First-principles data

Nb2TaW (P4/mmm, tetragonal) by r2SCAN -> unscreened Drude plasma frequency ħω_p 8.15 eV, smallest eigenvalue of the unscreened plasma frequency tensor 7.97 eV, position of the lowest plasmon resonance 11.84 eV, −ε_1/ε_2 at 633 nm 0.02, solar absorptance α_s (opaque) 34 %, fraction of daylight transmitted by a 10-nm-thick film 21 %
GaPt6Sn (P4/mmm, tetragonal) by r2SCAN -> unscreened Drude plasma frequency ħω_p 2.74 eV, smallest eigenvalue of the unscreened plasma frequency tensor 2.67 eV, solar absorptance α_s (opaque) 41 %, fraction of daylight transmitted by a 10-nm-thick film 10 %, interband ε_2 averaged over 800–2500 nm 23
NiPdZn2 (P4/mmm, tetragonal) by r2SCAN -> unscreened Drude plasma frequency ħω_p 6.64 eV, smallest eigenvalue of the unscreened plasma frequency tensor 5.90 eV, position of the lowest plasmon resonance 12.42 eV, −ε_1/ε_2 at 633 nm 0.46, solar absorptance α_s (opaque) 35 %, fraction of daylight transmitted by a 10-nm-thick film 34 %
HfN (P63/mmc, hexagonal) by r2SCAN -> unscreened Drude plasma frequency ħω_p 2.55 eV, smallest eigenvalue of the unscreened plasma frequency tensor 2.10 eV, position of the lowest plasmon resonance 3.31 eV, onset of interband transitions 0.35 eV, width of the transparent region above the plasmon frequency 0.00 eV, −ε_1/ε_2 at 633 nm 0.26; vs lab value: HfN (Fm-3m): plasma energy = 7.3 eV (film, 295 K, Drude-Lorentz fit to published optical spectra)